First-principles data

| compound | symmetry | case | functional | bulk modulus K [GPa] | measured |
|---|---|---|---|---|---|
| ordered Ba0.5Sr0.5NbO3 | No. 123 | - | PBE | 172 | - |
| Cd4Zn3Se7 | No. 44 | - | PET-OMAD-S+D3(BJ) (machine-learned potential) | 60 | - |
| Rb2WCl6 | No. 225 | - | PBE | 10 | - |
| cesium germanium iodide | No. 160 | - | MACE-MPA-0 (machine-learned potential) | 11 | - |
| Ta3B2Si | P-3m1 | - | PET-OMAD-S (machine-learned potential) | 191 | - |
| Co3Cu4 | No. 166 | - | MEAM (force field) | 187 | - |
| HfNbN2 | No. 187 | - | PBEsol | 306 | - |
| CuCoAl | No. 47 | - | PBE | 123 | - |
| CaTlScN2 | R3m | - | PET-OMat-S (machine-learned potential) | 80 | - |
| Fe3Co4Pt5 | No. 47 | - | EAM (force field) | 207 | - |
| zinc silicon nitride | No. 160 | - | PET-OMAD-S+D3(BJ) (machine-learned potential) | 191 | - |
| Co2CuAl3 | No. 12 | - | PET-OMat-S (machine-learned potential) | 132 | - |
| WZ aluminum arsenide | - | - | LDA | 76 | AlAs (zincblende, F-43m): bulk modulus 74 GPa |
| Li2NiP2O7 | No. 74 | - | PET-OMat-S (machine-learned potential) | 31 | - |
| cesium hexafluorostannate | No. 225 | - | PBEsol | 14 | - |
| zirconium nitride | No. 225 | at 9 GPa | PET-OMAD-S (machine-learned potential) | 280 | ZrN (Fm-3m) at ambient pressure: bulk modulus 216 GPa (single crystal, from measured single-crystal elastic constants) |